First-principles data

compound & symmetry & system & measured & functional & remark & result \\
\hline
Ca2MgIrO6 & C2/m & - & - & r2SCAN+SOC & - & local orbital moment on Ir with [0.01 1 0.57] as the spin quantisation axis -0.030 μB; local orbital moment on Ir with [0.54 −0.28 1] as the spin quantisation axis -0.023 μB \\
MnAl & Pnma & - & MnAl (L1_0, P4/mmm): magnetic anisotropy constant 1.7 MJ/m³ (K1) & r2SCAN+SOC & - & magneto-crystalline anisotropy energy density K$_{MCA}$ 0.15 MJ/m³; MAE 0.026 meV per magnetic atom; anisotropy field 0.29 T; magnetic hardness parameter 0.34; theoretical (BH)_max 234 kJ/m³ \\
Fe2RhPt8 & C2/m & - & - & r2SCAN+SOC & - & magneto-crystalline anisotropy energy density K$_{MCA}$ 4.21 MJ/m³; MAE 2.1 meV per magnetic atom; anisotropy field 14 T; magnetic hardness parameter 3.15; theoretical (BH)_max 106 kJ/m³ \\
Cu2CdSiSe2S2 & C2 & - & - & GW (G0W0@r2SCAN) & - & calculated minimum direct band gap 1.90 eV; calculated E$_{g}$ (with SOC) 1.89 eV; calculated direct band gap with SOC 1.89 eV \\
La3IrBr3 & I4132 & - & - & r2SCAN+rVV10 & - & net magnetic moment μ 0.00 Bohr magnetons per atom \\
GaRuO4 & P21/c & O 1s core level, reference: IrO2, in space group 136 & - & r²SCAN & - & core-electron binding energy (CEBE) measured from the VB top 528.49 eV; chemical shift of the core level -1.51 eV; screening contribution to ΔE$_{B}$ 0.50 eV \\
MgCoSi$_{2}$O$_{6}$ & C2/c & - & - & r2SCAN+U shifted to the HSE06 gap & - & photon energy at which the direct absorption coefficient reaches 1 μm⁻¹ 4.63 eV; calculated onset–gap separation (E$_{onset}$ − E$_{gap}$) 0.01 eV; photon energy at which the direct absorption coefficient reaches 10 μm⁻¹ 7.31 eV \\
hexagonal CuS(0001) on trigonal Mg$_{4}$Nb$_{2}$O$_{9}$(0001) & - & - & - & r2SCAN+rVV10 & - & shortest interatomic distance across the interface 2.07 Å; interface dipole 0.89 eV \\
Co$_{3}$IrSb$_{12}$ & R-3 & - & - & r²SCAN & - & zz component of the Ir electric-field-gradient tensor in its principal axis system -3.26 ×10²¹ V/m²; EFG asymmetry (Ir) 0.00; unsigned quadrupole coupling constant (QCC) of Ir 64.2 MHz; highest zero-field quadrupole resonance frequency of the Ir nuclei 32.1 MHz \\
Cr$_{3}$Zn$_{2}$N & P4$_{1}$32 & - & - & r2SCAN+SOC & - & magneto-crystalline anisotropy energy density K$_{MCA}$ 0.28 MJ/m³; MAE 0.042 meV per magnetic atom; anisotropy field 1.4 T; magnetic hardness parameter 1.22; theoretical (BH)_max 46 kJ/m³ \\
BaIr$_{2}$GaB & I4mm & Mössbauer hyperfine parameters of 193Ir & - & r²SCAN & - & Mössbauer quadrupole splitting of iridium 6.33 mm/s; zz component of the Ir electric-field-gradient tensor in its principal axis system 40.4 ×10²¹ V/m²; EFG asymmetry (Ir) 0.31 \\
In$_{6}$WO$_{12}$ & R-3 & V$_{W}$, growth conditions giving the lowest defect formation energy & - & r2SCAN with HSE06 band edges & - & defect formation energy ΔH$_{D}$,q (q = +4, E$_{F}$ = E$_{V}$) 1.63 eV; defect formation energy ΔH$_{D}$,q (q = +3, E$_{F}$ = E$_{V}$) 3.04 eV; defect formation energy ΔH$_{D}$,q (q = +2, E$_{F}$ = E$_{V}$) 4.84 eV; defect formation energy ΔH$_{D}$,q (q = +1, E$_{F}$ = E$_{V}$) 6.72 eV; defect formation energy ΔH$_{D}$,q (q = -1, E$_{F}$ = E$_{V}$) 10.14 eV; defect formation energy ΔH$_{D}$,q (q = -2, E$_{F}$ = E$_{V}$) 12.53 eV \\
TlPd$_{2}$Se$_{3}$ & P-3m1 & single Pd ↔ Tl site swap, charge: 0 & - & r²SCAN & - & formation energy of a close antisite pair 2.71 eV \\
Ag3OsBr6Cl2 & C2/m & 189Os Mössbauer spectrum & - & r2SCAN+rVV10 & - & Mössbauer quadrupole coupling of osmium -6.29 mm/s; zz component of the Os electric-field-gradient tensor in its principal axis system -8.83 ×10²¹ V/m²; EFG asymmetry (Os) 0.63 \\
rhombohedral Sb$_{2}$TeSe$_{2}$(0001) covered by W(111) (Pm-3n) & - & - & - & r2SCAN+rVV10 with HSE06 band edges & this method failed a lab check: a barrier's change between two metals on one substrate & Schottky barrier to the conduction band 0.08 eV; Schottky barrier to the valence band 0.25 eV \\
C1b MnNiSb & - & - & volume 17.35 Å³/atom (diffraction) & revTPSS & - & volume 16.5 Å³ per atom \\
Mg2Ti3O8 & P63mc & Nb on Ti's site, in the growth that favours it most & - & r2SCAN with HSE06 band edges & further charges may be stable & formation energy ΔE$_{f}$ with the Fermi level at the center of the bandgap -1.21 eV \\
SrSn$_{3}$S$_{4}$ & Pm & - & - & r2SCAN+rVV10 & - & S rms displacement from equilibrium along a, ⟨u_a²⟩^(1/2), at 298 K 0.115 Å; b-axis RMS displacement of S at 298 K 0.100 Å; rms displacement of S along c at 298 K 0.108 Å \\
rhombohedral Al$_{6}$Ge$_{5}$(11-20) on cubic Si(111) & - & - & - & r2SCAN+rVV10 & - & W$_{sep}$ 2.19 J m-2; interface dipole -0.26 eV \\
La$_{3}$Zn$_{2}$ & I4/mmm & - & - & r²SCAN & - & EFG asymmetry (Zn) 0.00 \\
LaZrNi$_{10}$ & Pmmm & - & - & r2SCAN+SOC & - & m$_{orb}$(La) for M ∥ c -0.006 μB; m$_{orb}$(Zr) for M ∥ c -0.007 μB \\
Sr$_{2}$TiIrO$_{6}$ & Fm-3m & - & - & r²SCAN & - & Ir spin moment magnitude (with SOC) 0.05 μB; net spin moment μ$_{S}$ from a spin-orbit calculation 0.10 μB per formula unit \\
ordered GaSb$_{0.25}$As$_{0.75}$ & P-43m & Sb$_{Ga}$ & - & HSE & further charges may be stable & ZPL energy for hole capture by the +1 charge state 0.50 eV; Franck–Condon shift for hole capture at charge +1 0.26 eV; average phonon energy ⟨ħω⟩ for hole trapping at a defect of charge +1 20 meV; lower bound on the HR factor for hole capture at charge +1 13.1; classical barrier height E$_{b}$ for nonradiative h⁺ capture at q = +1 0.05 eV \\
Zr3Au2Al4 & C2/m & 197Au Mössbauer spectrum & - & r²SCAN & - & Mössbauer quadrupole splitting of gold 1.33 mm/s; zz component of the Au electric-field-gradient tensor in its principal axis system 12.6 ×10²¹ V/m²; EFG asymmetry (Au) 0.06 \\